DFT (PBEsol) gives Ti$_{2}$SSe$_{2}$Te (P3m1) a N(E) within ~0.4 eV of E$_{F}$ of 0.628 states/eV per atom.

r2SCAN+D3(BJ)-ATM gives Cu at the Pt position (Cu$_{Pt}$) in PtPdGeSi (P2$_{1}$/m) (x_Cu = 12.5%) a N(E) within ~0.4 eV of E$_{F}$ of 0.279 states/eV per atom.

DFT (LDA) predicts that NiPt7 (P4/mmm) (far pair) has a N(E) within ~0.4 eV of E$_{F}$ of 1.575 states/eV per atom, a DOS spin polarization near E$_{F}$ of -15.28 %, a net spin magnetization integrated over the cell of 3.784 Bohr magnetons and a largest atomic spin magnetic moment of 0.770 Bohr magnetons.

DFT (PBEsol) gives W5Ge3 (P63/mcm) a N(E) within ~0.4 eV of E$_{F}$ of 0.697 states/eV per atom.

DFT (r2SCAN) predicts that Sr$_{8}$Pt$_{3}$Au$_{5}$As$_{8}$ (Amm2) (remark: doubtful) has a N(E) within ~0.4 eV of E$_{F}$ of 0.217 states/eV per atom.

DFT (PBE) predicts that cubic ReO3 (Pm-3m) (remark: doubtful) has a N(E) within ~0.4 eV of E$_{F}$ of 0.230 states/eV per atom.

DFT (r2SCAN) predicts that TaMoS$_{2}$Se$_{2}$ (P-6m2) (remark: doubtful) has a N(E) within ~0.4 eV of E$_{F}$ of 0.374 states/eV per atom.

DFT (LDA) predicts that Al$_{8}$C$_{3}$Si$_{3}$ (Cm) has a N(E) within ~0.4 eV of E$_{F}$ of 0.182 states/eV per atom.

DFT (PBEsol) gives Ag (Fm-3m) a N(E) within ~0.4 eV of E$_{F}$ of 0.290 states/eV per atom, a Voigt–Reuss–Hill shear modulus of 41.94 GPa, a Hill-averaged Young's modulus of 112.8 GPa, a C$_{11}$ of 151.5 GPa, a C$_{12}$ of 105.6 GPa and a C$_{44}$ of 62.73 GPa. Experimentally, it has a shear modulus of 27 GPa (isotropic), a Young's modulus of 75.8 GPa (fcc), a C11 of 124 GPa (single crystal, 300 K), a C12 of 93 GPa (single crystal, 300 K) and a C44 of 46 GPa (cubic, single crystal, 298 K).

rSCAN predicts that Se at the P position (Se$_{P}$) in Zr$_{2}$Ge$_{2}$PCl (P4mm) (1-in-4 replacement) (remark: doubtful) has a N(E) within ~0.4 eV of E$_{F}$ of 0.249 states/eV per atom.

DFT (PBEsol) predicts that a neutral Cu antisite on the Th site (Cu$_{Th}$) in Th$_{2}$Cu (I4/mcm) (simulation box of 24 atoms) has a N(E) within ~0.4 eV of E$_{F}$ of 1.153 states/eV per atom.

PBE+D3(BJ) predicts that Sb at the Se position (Sb$_{Se}$) in ZrSeTe (P-6m2) (1-in-8 replacement) has a N(E) within ~0.4 eV of E$_{F}$ of 0.481 states/eV per atom.

PBE+D3 predicts that Sn2CGe (P-4m2) has a N(E) within ~0.4 eV of E$_{F}$ of 0.186 states/eV per atom.

revPBE predicts that a neutral vacancy on the N sublattice (v$_{N}$) (site 2 of 2) in hexagonal V$_{2}$N (simulation box of 27 atoms) has a N(E) within ~0.4 eV of E$_{F}$ of 0.700 states/eV per atom.

DFT (r2SCAN) predicts that Pt2GeSi (Pmma) has a N(E) within ~0.4 eV of E$_{F}$ of 0.188 states/eV per atom.

r2SCAN+D3(BJ) gives Laves phase CsBi2 (Fd-3m) (remark: doubtful) a N(E) within ~0.4 eV of E$_{F}$ of 0.330 states/eV per atom.

PW91 gives Sr at the La position (Sr$_{La}$) in CeLaFe$_{2}$Si$_{2}$ (P4mm) (1-in-4 replacement) a N(E) within ~0.4 eV of E$_{F}$ of 1.391 states/eV per atom.

rev-vdW-DF2 predicts that Ta substituting for Zr in ZrTi2 (P-6m2) (1 in 12) has a N(E) within ~0.4 eV of E$_{F}$ of 1.238 states/eV per atom.

DFT (r2SCAN) gives a neutral vacancy on the Ir sublattice (V$_{Ir}$) in Ru$_{5}$Ir (R32) (simulation box of 24 atoms) a N(E) within ~0.4 eV of E$_{F}$ of 0.895 states/eV per atom.

DFT (LDA) gives a neutral vacancy on the Ge sublattice (V$_{Ge}$) (site 3 of 3) in Sn$_{4}$SiGe$_{3}$ (Pm) (simulation box of 32 atoms) a N(E) within ~0.4 eV of E$_{F}$ of 0.263 states/eV per atom.

DFT (PBE) gives a neutral C antisite on the Si site (C$_{Si}$) (site 3 of 3) in V$_{2}$Si$_{3}$C$_{5}$ (P3m1) (simulation box of 40 atoms) a N(E) within ~0.4 eV of E$_{F}$ of 0.395 states/eV per atom, a DOS spin polarization near E$_{F}$ of 9.12 % and a largest atomic spin magnetic moment of 0.193 Bohr magnetons.

DFT (LDA) gives TaWSSe$_{3}$ (P3m1) (remark: doubtful) a N(E) within ~0.4 eV of E$_{F}$ of 0.364 states/eV per atom.

DFT (LDA) gives La substituting for Ba in Ba2CaIrO6 (Fm-3m) (1 in 6) (remark: doubtful) a N(E) within ~0.4 eV of E$_{F}$ of 0.648 states/eV per atom.

DFT (r2SCAN) predicts that the neutral Li interstitial (Li$_{i}$) in rocksalt ScN (simulation box of 32 atoms) has a N(E) within ~0.4 eV of E$_{F}$ of 0.081 states/eV per atom.

DFT (PBE) gives epsilon-AuSn$_{2}$ a N(E) within ~0.4 eV of E$_{F}$ of 0.395 states/eV per atom.

PBE+D3(BJ) gives InNbS$_{2}$Se$_{2}$ (Pm) a N(E) within ~0.4 eV of E$_{F}$ of 0.305 states/eV per atom.

AM05 gives MoW$_{2}$N$_{3}$ (R32) a N(E) within ~0.4 eV of E$_{F}$ of 0.534 states/eV per atom.

DFT (PBE) predicts that ScNbB$_{2}$ (Pmn2$_{1}$) has a N(E) within ~0.4 eV of E$_{F}$ of 0.550 states/eV per atom.

WC gives Se at the S position (Se$_{S}$) in pyrite-type CuS$_{2}$ (x_Se = 12.5%) a N(E) within ~0.4 eV of E$_{F}$ of 0.520 states/eV per atom.

DFT (PBEsol) predicts that Ag at the Ru position (Ag$_{Ru}$) (next to 8 Ru and 4 Ta) in TaNbRu$_{6}$ (P4/mmm) (1-in-24 replacement) has a N(E) within ~0.4 eV of E$_{F}$ of 1.054 states/eV per atom.

DFT (PBE) gives a neutral La self-interstitial (La$_{i}$) in rocksalt LaSe (simulation box of 32 atoms) a N(E) within ~0.4 eV of E$_{F}$ of 0.635 states/eV per atom.

DFT (PBEsol) predicts that Sn at the Tl position (Sn$_{Tl}$) in B2 MgTl (Pm-3m) (x_Sn = 12.5%) has a N(E) within ~0.4 eV of E$_{F}$ of 0.387 states/eV per atom.